First-principles data

| formula | symmetry | theory | ΔHf [eV per atom] | lab value |
|---|---|---|---|---|
| beta-NaGaO2 | - | r²SCAN | -2.06 | - |
| tetragonal NbFeRu2 | P4/mmm, #123 | r²SCAN | -0.20 | - |
| Cs2PdAuCl5 | P4/mmm | LDA | -1.28 | - |
| cubic BaPdTe | P2_13, #198 | r²SCAN | -1.19 | - |
| rhombohedral KSrCeSbO6 | R3, #146 | r2SCAN+rVV10 | -2.71 | - |
| trigonal AsP | P3m1, #156 | r2SCANh | 0.06 | - |
| tetragonal CsBiTe | P4/nmm, #129 | r2SCAN+rVV10 | -0.54 | - |
| zinc blende InP | - | r²SCAN | -0.37 | formation enthalpy = -75 kJ/mol (298 K, thermochemical tables) |